crystal; space group; measured; method; remark; heat of formation [eV per atom]
H2 S1 Sr2; I4/mmm, tetragonal; -; PET-MAD-S 1.6 (machine-learned potential); -; -1.31
HfWMn4; P-3m1; -; r2SCAN meta-GGA; doubtful: a missing or small moment may come from starting with too little spin, or none; 0.15
C1 V2 W1; Cmcm, orthorhombic; -; r2SCAN meta-GGA; -; -0.29
Ni7 W1; Fm3̄m, cubic; -; r2SCAN meta-GGA; doubtful: it includes the strain energy of another functional's geometry; 0.06
Cd1 S3 Zn2; Cmc2₁, orthorhombic; -; GGA-PBEsol; -; -0.75
Ga2 Mn1 Ni1 Zn4; P4/mmm, tetragonal; -; DFT-LDA; "not the ground state; doubtful: it includes the strain energy of another functional's geometry"; 0.11
ordered Hf₀.₅Ti₀.₅VSi₂; Pmmm, orthorhombic; -; MACE-MPA-0 (machine-learned potential); -; -0.37
As1 Ni1 Zn1; F4̄3m, cubic; -; WC; -; -0.25
Ir1 La4 S2 Se1; P2/m, monoclinic; -; GGA-PBEsol; -; -1.73
ordered Sc₂In₀.₅Ga₀.₅N; P6̄m2, hexagonal; -; HSE06 hybrid DFT; -; -1.31
Cr1 Mn8 Ta6 V1; I4/mmm, tetragonal; -; DFT-LDA; doubtful: it includes the strain energy of another functional's geometry; -0.18
Al5 Cu4 Ni1; P3m1, trigonal; -; mBEEF; doubtful: it includes the strain energy of another functional's geometry; -0.16
C₁₈H₁₂N₂O₂; P1̄, triclinic; -; rVV10; -; -0.19
WTa2S4Se2; P-6m2; -; mBEEF; doubtful: it includes the strain energy of another functional's geometry; -0.84
Fe3 Mn2 Ni3 Pt2; P4/mmm, tetragonal; -; N12; "not the ground state; doubtful: it includes the strain energy of another functional's geometry"; -0.03
RuNi5; Cmmm; -; PET-OMat-S (machine-learned potential); -; 0.08
Ni7 Pd2; P6̄2m, hexagonal; -; PET-OMat-S (machine-learned potential); -; 0.12
C2 Mo2 Zr1; Immm, orthorhombic; -; PET-MAD-S 1.6 (machine-learned potential); -; -0.43
Al2 B2 In1 P1 Sb4; Imm2, orthorhombic; -; r2SCAN meta-GGA; -; 0.03
Al2 Fe1 Rh1; P4/mmm, tetragonal; -; SevenNet-0 (machine-learned potential); -; -0.75
Al1 Ir2 Zn1; P4₂/mmc, tetragonal; -; GAM; -; -0.59
Zr3VGa2C2; P-3m1; -; PET-OMat-S (machine-learned potential); -; -0.65
ordered Zn₀.₂₅Cd₀.₇₅S; Pm, monoclinic; -; GGA-PBEsol; -; -0.65
Hf2 N3 W2; Imm2, orthorhombic; -; DFT-LDA; doubtful: it includes the strain energy of another functional's geometry; -1.35
ordered PbS₀.₁₂₅Se₀.₈₇₅; P6̄m2, hexagonal; -; vdW-DF; doubtful: it includes the strain energy of another functional's geometry; -0.55
S1 Sc6 Sn1 Te4; C2/m, monoclinic; -; HSE06 hybrid DFT; -; -1.30
Nb1 Sb1 V1 Zr1; I4/mmm, tetragonal; -; WC; doubtful: it includes the strain energy of another functional's geometry; -0.15
MoPtSi; Cmmm; -; OFR2; doubtful: it includes the strain energy of another functional's geometry; -0.20
nickel(II) niobate (NiNb₂O₆); P4₂/mnm, tetragonal; -; GGA-PBEsol; -; -2.25
scandium monoantimonide (ScSb); P6₃/mmc, hexagonal; ScSb (Fm-3m): formation enthalpy -224 kJ/mol, or -1.161 eV/atom (298 K, direct synthesis calorimetry); RPA@r2SCAN; -; -1.07
ScSeCl; Pmmn; -; r2SCAN meta-GGA; doubtful: it includes the strain energy of another functional's geometry; -2.19
C₇H₃F₂P; P2₁/m, monoclinic; -; SevenNet-l3i5+D3(BJ) (machine-learned potential); doubtful: it relaxed to a cell whose proportions differ from the given one's by over 8%; -0.11